{"compound": "trigonal RbHgTlCl6", "space_group": "#149", "system": "on the lattice of CsHgTlCl6", "method": "HSE", "calculated Eg^dir [eV]": 3.376, "C11 [GPa]": 19.79, "C12 [GPa]": 17.27, "C13 [GPa]": 4.62, "C33 [GPa]": 10.02, "C44 [GPa]": 2.68}
{"compound": "orthorhombic HfO2", "space_group": "#60", "system": "+0.75% uniaxial strain along [001]", "method": "GW (G0W0@r2SCAN)", "calculated Eg^dir [eV]": 6.809, "lab value": "unstrained HfO2 (monoclinic, P21/c): smallest direct gap = 5.61 eV (powder, 300 K, diffuse reflectance)"}
{"compound": "cubic Xe", "space_group": "#225", "method": "r2SCAN+D3(BJ)", "calculated Eg^dir [eV]": 6.943, "lab value": "Xe (solid, Fm-3m): band gap = 9.32 eV (4.2 K, exciton absorption series limit)"}
{"compound": "Pb2SnZnS4", "space_group": "Pm", "system": "at 4 GPa", "method": "r2SCANh", "calculated Eg^dir [eV]": 2.034}